Computed values

With DFT (LDA), we obtain for a sheet of monoclinic InSe (C2/m) (1 layer) a conduction band minimum below the vacuum level of 3.88 eV. Experiment gives InSe (layered, R3m) an electron affinity of 4.45 eV (few layers).
Calculations on the (110) surface of zinc-blende GaBi (F-43m) (6.8 Å film) with DFT-PBE yield an average DOS within approximately ±0.2 eV of the Fermi level of 0.137 states/eV per atom.
With PET-OMat-S (machine-learned potential), we obtain for Pd<sub>6</sub>SiGe<sub>2</sub> (P-6) a formation enthalpy of -0.58 eV per atom.
With DFT-PBEsol, we obtain for CaZn3O4 (Amm2) a volume per atom of 13.6 Å3/atom.